Crystal, Space group, Case, measured, Method, Result
Li2SiAs2, P2_12_12_1, -, -, HSE06, calculated direct band gap 2.00 eV
YCo, Pm-3m, no spin, -, r²SCAN, compression modulus 97 GPa
TiNb2O3, P4/mmm, -, -, r²SCAN, formation enthalpy -2.41 eV per atom
Re4OsAl3, P4/mmm, -, -, r²SCAN, atomic volume 14.1 A^3/atom
NaGaGeSe4, I-4, -, -, HSEsol, atomic volume 26.5 A^3/atom
NaEuO2, R-3m, -, -, r²SCAN, mass density 5.93 g/cm³; cohesive energy 4.80 eV per atom
Cs4Sn3I12, R-3m, -, -, r2SCAN+rVV10, mass density 4.73 g/cm³; decomposition energy (negative if stable) 12 meV per atom; cohesive energy 2.69 eV per atom; DOS at EF 0.13 per eV per atom
sodium hexafluorophosphate (NaPF6), Cmc2_1, -, NaPF6 (Fm-3m): volume = 13.79 Å³/atom (diffraction), r²SCAN, atomic volume 12.3 A^3/atom
Cu2BH3S4, P1, -, -, "an optimally tuned hybrid (PBE-based, with a spin-orbit correction)", calculated direct–fundamental bandgap difference (optimally tuned hybrid functional) 0.29 eV
wurtzite beryllium oxide, P6_3mc, -, bulk modulus = 220 GPa, r²SCAN, compression modulus 225 GPa
Hf4Zr2N, C2/m, -, -, r²SCAN, atomic volume 20.0 A^3/atom
Cd2B2O5, Pc, -, -, r²SCAN, mass density 5.31 g/cm³; decomposition energy (negative if stable) 6 meV per atom; cohesive energy 5.24 eV per atom
magnesium cyanamide (MgCN2), R-3m, -, formation enthalpy = -61 kcal/mol (298 K), HSE06, formation enthalpy -0.63 eV per atom
Sr4MnO5, Pmn2_1, -, -, r²SCAN, atomic volume 16.2 A^3/atom
NaHoO2, R-3m, -, -, r²SCAN, formation enthalpy -3.09 eV per atom
FeSc2S4, Fd-3m, -, volume = 20.82 Å³/atom (diffraction), r²SCAN, atomic volume 20.7 A^3/atom